{"compound": "AgCl₄", "space_group": "#12", "method": "r²SCAN+D3(BJ)", "volume [Å³/atom]": 27.6}
{"compound": "L12 FePd₃", "method": "r²SCAN", "volume [Å³/atom]": 14.4}
{"compound": "La8Au6LiCu", "space_group": "Fmm2", "method": "PET-OMat-S (machine-learned potential)", "volume [Å³/atom]": 27.7}
{"compound": "Ag₃Au₃In₅Pd₃Sn", "space_group": "#146", "method": "HSE06", "volume [Å³/atom]": 20.1}
{"compound": "As₂CaO₈Zr", "space_group": "#12", "method": "BEEF-vdW", "volume [Å³/atom]": 14.9}
{"compound": "Cd₃Hg₆S₂Te₈Zn", "space_group": "#8", "method": "Stillinger-Weber (force field)", "volume [Å³/atom]": 31.2}
{"compound": "Br₆Rb₂Re", "space_group": "#225", "method": "HSE06", "remark": "not the ground state", "volume [Å³/atom]": 34.4}
{"compound": "Cs₄K₄SeTe₃", "space_group": "#107", "method": "PET-OMat-S (machine-learned potential)", "volume [Å³/atom]": 47.1}
{"compound": "Mg₆SSe₄Te", "space_group": "#12", "method": "HSE06", "volume [Å³/atom]": 20.8}
{"compound": "Ag₁₂Cu₂Zn", "space_group": "#71", "method": "MACE-MPA-0 (machine-learned potential)", "volume [Å³/atom]": 17.1}
{"compound": "Al₅NiTi", "space_group": "#8", "method": "PBEsol", "volume [Å³/atom]": 15.2}
{"compound": "Fe₂RuZr₃", "space_group": "#123", "method": "PBEsol", "volume [Å³/atom]": 15.8}
{"compound": "HKSn", "space_group": "#11", "method": "PBEsol", "volume [Å³/atom]": 26.6}
{"compound": "BaCaInZn", "space_group": "#216", "method": "r²SCAN", "volume [Å³/atom]": 31.8}
{"compound": "Zn3PbSe4", "space_group": "Pm-3m", "method": "MACE-MPA-0 (machine-learned potential)", "volume [Å³/atom]": 22.2}
{"compound": "Al₆NiTi", "space_group": "#5", "method": "EAM (force field)", "volume [Å³/atom]": 16.2}
{"compound": "HfZr5AlSb2", "space_group": "Amm2", "method": "PBEsol", "volume [Å³/atom]": 21.4}
{"compound": "AgBiF₄", "space_group": "#123", "method": "r²SCAN", "volume [Å³/atom]": 15.2}
{"compound": "Co₃Cu₂Mo₂Rh", "space_group": "#21", "method": "r²SCAN+rVV10", "volume [Å³/atom]": 12.1}
{"compound": "Ag₂CdSc₄Zn", "space_group": "#12", "method": "PET-OMat-S (machine-learned potential)", "volume [Å³/atom]": 20.5}
{"compound": "Ba₂InPt₂", "space_group": "#15", "method": "r²SCAN", "volume [Å³/atom]": 27.6}
{"compound": "Se₂Si", "space_group": "#115", "experimental value": "Se2Si (Ibam): volume 28.25 Å³/atom (diffraction)", "method": "SCAN+rVV10", "volume [Å³/atom]": 24.9}
{"compound": "Co₃SiTi₂", "space_group": "#194", "method": "MACE-MPA-0 (machine-learned potential)", "volume [Å³/atom]": 12.3}
{"compound": "Cu₅Ni₂Pt", "space_group": "#139", "method": "EAM (force field)", "volume [Å³/atom]": 11.5}